Simulation summary

1. Cu3Nb (space group Pm-3m): HSE06 lowest optical phonon at the zone centre (negative if imaginary) 69.01 cm⁻¹
2. Cd4Li5 (space group P-3m1): r2SCAN density of states within about 0.2 eV of the Fermi level 0.354 states/eV per atom
3. NaMoTl2F6 (space group Fm-3m), +2% biaxial strain in the (111) plane, other dimensions held: GW (G0W0 from r2SCAN) theoretical band gap 3.46 eV
4. B2GaInN4 (space group I-42m), -0.8% uniaxial strain along [001]: PBEsol energy relative to the unstrained cell 0.668 meV/atom, uniaxial stress, positive in tension -2.696 GPa
5. Bi4As2Se3 (space group P-3m1), -1% uniaxial strain along [1-100]: r2SCAN+D3(BJ) energy relative to the unstrained cell 0.716 meV/atom, uniaxial stress, positive in tension -0.801 GPa
6. CHfRuW (space group P-6m2): HSE06 theoretical band gap 0.00 eV
7. TiV3CN3 (space group Pm-3m): rMS-RPBEl volume 9.0 Å³/atom
8. OSSb (space group I4/mmm), -2% uniaxial strain along [110]: AM05 lowest optical phonon at the zone centre (negative if imaginary) 45.56 cm⁻¹
9. MgO6TeZr (space group P312), +2% biaxial strain in the (11-20) plane: PET-MAD-S 1.6+D3(BJ) (machine-learned potential) energy relative to the unstrained cell 5.524 meV/atom, mean in-plane stress, positive in tension 3.459 GPa
10. Ba4Hf3O10 (space group I4/mmm), +0.75% shear strain between [100] and [001]: LDA theoretical band gap 3.47 eV
11. CuHfInNi (space group F-43m): PBEsol lowest optical phonon at the zone centre (negative if imaginary) 131.6 cm⁻¹
12. Cu3Mo3Rh2 (space group Amm2): PBEsol lowest optical phonon at the zone centre (negative if imaginary) 65.05 cm⁻¹
13. I4InNaRb2 (space group P2/m): PBEsol volume 42.3 Å³/atom
14. wurtzite ZnTe (space group P63mc): vdW-DF3-opt1 theoretical band gap 1.19 eV [observed: ZnTe (P63mc): band gap 2.3 eV (nanostructure, micro-photoluminescence of single nanowires at room temperature)]
15. Ga3AlSbAs3 (space group P3m1): PBEsol elastic constant C44 30.24 GPa, Poisson's ratio (Hill average) 0.260, Vickers hardness (empirical estimate) 5.512 GPa, longitudinal speed of sound in a polycrystal 4.740 km/s, transverse speed of sound in a polycrystal 2.698 km/s, elastic Debye temperature 309.0 K
16. Ba2Zn3 (space group Immm), on the lattice of Ca2Zn3: BLYP density of states within about 0.2 eV of the Fermi level 0.554 states/eV per atom